First-principles data

GGA-PBE run on tantalum vanadium selenide TaVSe5 (space group I4mm, no. 107), at a pressure of 3 GPa finished: ΔV/V = -7.777 %
LDA run on h-boron nitride, -0.75% biaxial strain parallel to (0001) finished: electron band mass = 0.50 mₑ
GGA-PBEsol run on Al7P3Sb4 (space group R3m, no. 160) finished: density = 3.604 g/cc, nearest-neighbor distance averaged over all atoms = 2.486 Å, a = 4.145 Å, unit-cell parameter c = 71.42 Å, mean Al-site bond distance (CN = 4) = 2.546 Å
revTPSS run on CSi4 (space group R-3m, no. 166) finished: density of states N(E) averaged over approximately E_F ± 0.2 eV = 0.164 states/eV per atom
GGA-PBEsol run on TiTa3Mo4 (space group Cmm2), +0.5% biaxial strain in the (010) plane finished: V/N = 16.3 Å^3/atom
GGA-PBEsol run on orthorhombic perovskite BTO finished: V/N = 12.8 Å^3/atom; vs experiment: volume 12.87 Å³/atom (diffraction)
MACE-MPA-0 (machine-learned potential) run on Mo2S3Se, nanosheet finished: in-plane ⟨Y_2D⟩ = 137.8 N/m
GGA-PBEsol run on MgZnO2 (space group P-6m2), -0.8% uniaxial strain along [0001] finished: a = 3.484 Å, unit-cell parameter c = 4.247 Å, density = 4.527 g/cc, nearest-neighbor distance averaged over all atoms = 2.011 Å, shortest center-to-vertex distance in the O coordination polyhedron = 2.011 Å, distance from oxygen to the furthest atom in its first coordination sphere = 2.123 Å
GGA-PBEsol run on SnGe2O3 (space group I4/mmm, no. 139) finished: enthalpy of formation = -0.85 eV atom⁻¹
GGA-PBEsol run on pyrochlore Bi2Sn2O7 (space group Fd-3m), +1.5% biaxial strain in the (001) plane finished: hole conductivity effective mass (directional harmonic mean) = 2.771 mₑ, E(ε) − E(0) = 5.090 meV/atom, average in-plane normal stress (+ tensile, − compressive) = 4.168 GPa
GGA-PBE run on B2NP (space group R3m, no. 160) (remark: without LO-TO splitting) finished: top zone-centre optical mode = 971 cm-1
GGA-PBE run on WGeSi (space group Pm, no. 6), +2% biaxial strain parallel to (001) finished: density of states N(E) averaged over approximately E_F ± 0.4 eV = 0.229 states/eV per atom, E(ε) − E(0) = 16.14 meV/atom, average in-plane normal stress (+ tensile, − compressive) = 8.621 GPa
r²SCAN run on Mg3CdO4 (space group Pm-3m) finished: electron band mass = 0.28 mₑ
EAM (force field) run on ZrAg (space group Pm-3m) finished: V/N = 20.2 Å^3/atom; vs experiment: ZrAg (P4/nmm): volume 19.85 Å³/atom (diffraction)
SevenNet-0 (machine-learned potential) run on HfTiO4 (space group P4/nbm), -1.6% biaxial strain in the (001) plane finished: E(ε) − E(0) = 7.105 meV/atom, average in-plane normal stress (+ tensile, − compressive) = -6.931 GPa
HSEsol run on Cd2PCl, sheet, +2.4% uniaxial strain in its plane, at right angles to a shortest lattice vector, other dimensions held (remark: doubtful) finished: electron affinity χ = 4.38 eV
rigid-ion Morse (force field) run on ilmenite-type nickel(II) titanate, +2.4% [1-100] uniaxial strain, lateral dimensions fixed finished: E(ε) − E(0) = 5.958 meV/atom, uniaxial tensile stress (negative in compression) = 7.453 GPa
HSE06@PBE run on AlSb (space group F-43m), +1% biaxial strain in the (111) plane finished: calculated minimum vertical band gap = 1.981 eV; vs experiment: unstrained AlSb (zincblende, F-43m): smallest direct gap 2.3 eV (0 K, at zone centre)
r²SCAN run on B6N5P (space group Cm, no. 8), +1% biaxial strain parallel to (010) finished: electron band mass = 0.45 mₑ
LDA run on Ge2SiC (space group P-6m2, no. 187) finished: V/N = 20.1 Å^3/atom
GGA-PBEsol run on Cs2SnGeCl6 (space group P4/mmm, no. 123) finished: enthalpy of formation = -1.43 eV atom⁻¹
GGA-PBE run on B2NSb (space group R3m, no. 160) finished: V/N = 12.3 Å^3/atom
GGA-PBE run on CsPbCl2Br (space group P4/mmm, no. 123) finished: Debye temperature derived from elastic moduli = 146.1 K
GGA-PBEsol run on delta-titanium nitride, +1% [001] uniaxial strain (remark: without LO-TO splitting) finished: top zone-centre optical mode = 540 cm-1
AM05 run on indium (space group Pm-3m, no. 221) finished: density of states N(E) averaged over approximately E_F ± 0.2 eV = 0.532 states/eV per atom, mean Fermi speed = 13.69 10⁵ m/s
GGA-PBEsol run on B2 ScPt (space group Pm-3m, no. 221) finished: density = 11.48 g/cc, nearest-neighbor distance averaged over all atoms = 2.826 Å, a = 3.263 Å, mean Pt-site bond distance (CN = 8) = 2.826 Å; vs experiment: a = 3.27 Å (CsCl type)
PBE+D3 run on gallium aluminum antimonide Ga4AlSb5 (space group I-4, no. 82) finished: calculated band gap = 0.18 eV; vs experiment: Al0.2Ga0.8Sb (alloy, F-43m): band gap 0.94 eV (300 K, cast ingot, p-type 8.6e17 to 2.8e18 cm-3, optical)
PET-MAD-S 1.6 (machine-learned potential) run on lutetium yttrium aluminum oxide LuYAl2O6 (space group R32, no. 155), +1.5% (10-10) biaxial strain, out-of-plane dimension fixed (remark: doubtful: the cells may differ in a second way, such as a distortion that only some of them made, so their differences needn't come from the stated change) finished: E(ε) − E(0) = 3.989 meV/atom, average in-plane normal stress (+ tensile, − compressive) = 5.552 GPa
MACE-MPA-0 (machine-learned potential) run on Cs-K compound CsK2 (space group P63/mmc, no. 194), -1% biaxial strain parallel to (0001) finished: E(ε) − E(0) = 0.509 meV/atom, average in-plane normal stress (+ tensile, − compressive) = -0.093 GPa
PET-MAD-S 1.6 (machine-learned potential) run on Tl2HgBiF6 (space group Fm-3m) finished: enthalpy of formation = -1.91 eV atom⁻¹
revTPSS run on Sb2Al3P4As (space group R3m, no. 160) finished: density of states N(E) averaged over approximately E_F ± 0.2 eV = 0.249 states/eV per atom
vdW-DF-cx run on tantalum molybdenum telluride TaMoTe4 (space group Pm, no. 6) finished: incompressibility = 53 GPa